Computed values

ordered CdSe0.25Te0.75 [P3m1] by PBE -> lattice constant a 4.607 Å, lattice constant c 15.07 Å, density 5.464 g/cm³, mean distance to the nearest neighbour 2.796 Å, shortest distance from Cd to its first shell of neighbours 2.690 Å, longest distance from Cd to its first shell of neighbours 2.873 Å
PbSnSi6 [R3m], (0001) biaxial strain, ε = -0.5% by PBE -> lattice constant a 8.177 Å, lattice constant c 9.978 Å, density 4.262 g/cm³, mean distance to the nearest neighbour 2.457 Å, shortest distance from Pb to its first shell of neighbours 2.615 Å, longest distance from Pb to its first shell of neighbours 2.760 Å
NiCs2O2 [I4/mmm] by PBEsol -> lattice constant a 4.353 Å, lattice constant c 13.39 Å, density 4.665 g/cm³, mean distance to the nearest neighbour 2.219 Å; vs experimental value: a = 4.407, c = 13.561 Å (298 K, powder X-ray diffraction)
VTaO5 [Pmn2_1], (100) biaxial strain, ε = +3% by PBE -> lattice constant a 3.672 Å, lattice constant b 4.100 Å, lattice constant c 12.85 Å, density 5.353 g/cm³, mean distance to the nearest neighbour 1.781 Å, shortest distance from Ta to its first shell of neighbours 1.810 Å
NiWO4 [P2/c] by PBE+U -> lattice constant a 4.669 Å, lattice constant b 5.729 Å, lattice constant c 5.032 Å, β of the conventional cell 90.80 °; vs experimental value: a = 4.6, b = 5.666, c = 4.912 Å (powder X-ray diffraction, on the paper's own axes)
Pb2InVO6 [P4/mmm], at 4 GPa by PBE -> lattice constant a 4.049 Å, lattice constant c 7.988 Å, density 8.575 g/cm³, mean distance to the nearest neighbour 2.109 Å, mean distance from the In site to its 6 nearest neighbours 2.086 Å
ordered W0.5Mo0.5S0.5Se1.5 [Pmn2_1], (010) biaxial strain, ε = -0.5% by PBE+D3(BJ) -> lattice constant a 3.228 Å, lattice constant b 12.65 Å, lattice constant c 5.586 Å, density 7.990 g/cm³, mean distance to the nearest neighbour 2.484 Å, shortest distance from W to its first shell of neighbours 2.523 Å
ordered PbSnSTe0.5Se0.5 [Pmm2] by PBE -> lattice constant a 4.298 Å, lattice constant b 6.143 Å, lattice constant c 18.22 Å, density 6.368 g/cm³, mean distance to the nearest neighbour 2.900 Å
Sb [Pm-3m] by PBE -> lattice constant a 3.103 Å, density 6.765 g/cm³, mean distance to the nearest neighbour 3.103 Å; vs experimental value: a = 3.16 Å (diffraction); Sb (grey, R-3m): density = 6.69 g/cm³
TaFeBa2O6 [P4/mmm], (001) biaxial strain, ε = +3% by PBE (remark: not the ground state) -> lattice constant a 4.147 Å, lattice constant c 8.243 Å, density 7.116 g/cm³, mean distance to the nearest neighbour 2.183 Å, shortest distance from Ta to its first shell of neighbours 1.959 Å, longest distance from Ta to its first shell of neighbours 2.073 Å
AgP2 [P21/c] by PBEsol -> lattice constant a 6.140 Å, lattice constant b 5.020 Å, lattice constant c 7.759 Å, density 5.146 g/cm³, mean distance to the nearest neighbour 2.282 Å, β of the conventional cell 113.6 °; vs experimental value: a = 6.217, b = 5.059, c = 7.806 Å (on the paper's own axes), density = 5.01 g/cm³
Hf3SSe5 [P3m1], pressurized to 2 GPa by PBE+D3(BJ) -> lattice constant a 3.658 Å, lattice constant c 17.57 Å, density 7.848 g/cm³, mean distance to the nearest neighbour 2.623 Å, shortest distance from Se to its first shell of neighbours 2.648 Å, longest distance from Se to its first shell of neighbours 2.662 Å